Simulation summary

When perovskite-type YRh3B is calculated with PBE, the DOS near E_F (about ±0.2 eV) is 0.721 states/eV per atom. We ran MACE-MPA-0 (machine-learned potential) on Ta2V3CN4 (#156) and found that its lowest optical phonon frequency at Γ (imaginary shown as negative) is 43.05 cm-1. We ran PBEsol on ordered Sn0.25Si0.75 (#51) (constrained to the GeSi3 lattice) and found that its DOS near E_F (about ±0.2 eV) is 0.118 states/eV per atom. We ran PET-MAD-S 1.6+D3(BJ) (machine-learned potential) on Si2CGe (#122) ((001) biaxial strain, ε = +1%) (remark: without LO-TO splitting) and found that its highest-frequency Γ mode without LO–TO splitting is 674 cm-1. When Sn2HF (#115) (at a pressure of 6 GPa) is calculated with PBE, the DOS near E_F (about ±0.2 eV) is 0.325 states/eV per atom and the average electron speed at the Fermi level is 7.496 10⁵ m/s. We ran PET-OMat-S (machine-learned potential) on an isolated sheet of cadmium dibromide and found that its average two-dimensional elastic modulus E_2D is 21.63 N/m. When ZB indium monoarsenide (uniaxially strained by +1% along [111]) is calculated with PBEsol, the E_strained − E_unstrained is 0.648 meV per atom and the uniaxial stress (tension positive) is 0.860 GPa. When an isolated sheet of diantimony tritelluride (-0.8% uniaxial strain along the shortest lattice vector) is calculated with PBE (remark: without LO-TO splitting), the highest-frequency Γ mode without LO–TO splitting is 171 cm-1. When ordered GeS0.2Te0.8 (#139) (at a pressure of 1.5 GPa) is calculated with PBE, the atomic volume is 25.2 Å³ per atom. When Mg2AsBr (#160) (at a pressure of 6 GPa) is calculated with PBE, the lowest optical phonon frequency at Γ (imaginary shown as negative) is 51.48 cm-1. We ran PBE on BaCaZr2O6 (#123) and found that its theoretical minimum direct energy gap is 3.543 eV. When Ni3S2 (R32) (-1.5% biaxial strain in the (0001) plane) is calculated with PBE (remark: without LO-TO splitting), the highest-frequency Γ mode without LO–TO splitting is 362 cm-1. When unstrained Ni3S2 (R32) is measured, the highest zone-centre phonon is 351 cm⁻¹ (Raman). We ran r2SCAN+rVV10+SOC on SnHgSeTe (R3m) and found that its theoretical band gap is 0.00 eV. When cubic barium metatitanate (#221) (at a pressure of 4 GPa) is calculated with GW (G₀W₀@PBE), the theoretical band gap is 3.00 eV. In the lab, BaTiO3 (Pm-3m) at ambient pressure shows a band gap of 3.41 eV (thermal gap from high-temperature equilibrium conductivity (above 600 C), conductivity minimum vs PO2). When rutile GeO2 (P42/mnm) (at 12 GPa) is calculated with HSE06@PBE, the theoretical band gap is 4.39 eV. Experimentally, GeO2 (rutile, P42/mnm) at ambient pressure has a band gap of 4.68 eV (10 K, optical absorption). When BaSrZrTiO6 (Pmm2) is calculated with MACE-MPA-0 (machine-learned potential), the E_form is -3.31 eV/atom. When ordered In0.5Ga0.5N (#8) (uniaxially strained by +0.5% along [010]) is calculated with PBE, the atomic volume is 13.8 Å³ per atom. We ran PBE on TbCoPb (#26) and found that its atomic volume is 21.6 Å³ per atom. We ran PBE on BaSc2HfO6 (#155) and found that its crystal density is 6.169 g/cc, its ⟨d_NN⟩ is 2.071 Å, its a-axis length is 5.728 Å and its unit cell dimension c is 14.26 Å. When MgMnC2O6 (#148) is calculated with HSE03, the maximum local spin moment is 4.298 μ_B. We ran PBE on Cs2PbZnBr6 (P4/mmm) (at 1.5 GPa) and found that its atomic volume is 35.3 Å³ per atom. When HfSeTe (#187) is calculated with r2SCAN+rVV10 (remark: doubtful: it includes the strain energy of another functional's geometry), the E_form is -1.06 eV/atom. We ran GFN1-xTB (tight binding) on PbGe7 (#25) and found that its bulk modulus B is 64 GPa. When Fe3CoPt4Ni4 (#25) is calculated with EAM (force field), the atomic volume is 12.0 Å³ per atom. We ran HSE06@PBE on calcite-type gallium orthoborate and found that its theoretical minimum direct energy gap is 6.041 eV. When LaCuMo2O6 (#123) is calculated with PBE, the atomic volume is 12.4 Å³ per atom. When pyrophanite (TiMnO3) is calculated with PBEsol (remark: not the ground state), the crystal density is 4.747 g/cc, the ⟨d_NN⟩ is 1.925 Å, the a-axis length is 5.107 Å, the unit cell dimension c is 14.01 Å and the mean Mn-site bond distance (CN = 6) is 2.142 Å. Experimentally, it has a density of 4.54 g/cm³ (298 K) and a = 5.126 Å (ilmenite). We ran PBEsol on ordered Ge0.5Si0.5O2 (#4) ((001) biaxial strain, ε = -1.6%) and found that its theoretical band gap is 4.15 eV. We ran MACE-MPA-0+D3(BJ) (machine-learned potential) on vacancy-ordered double perovskite cesium hexaiodotellurate(IV) and found that its bulk modulus B is 13 GPa. We ran PBE on Nb4CN3 (Cmmm) (+1.5% shear strain between [001] and [100]) and found that its theoretical band gap is 0.00 eV. We ran LDA on Ni7Al2Ge2 (#187) (remark: doubtful: it includes the strain energy of another functional's geometry) and found that its E_form is -0.41 eV/atom. We ran HSE06@PBE on inverse spinel magnesium orthostannate (#74) ([010]–[001] shear strain: +1.5%) and found that its theoretical minimum direct energy gap is 4.157 eV.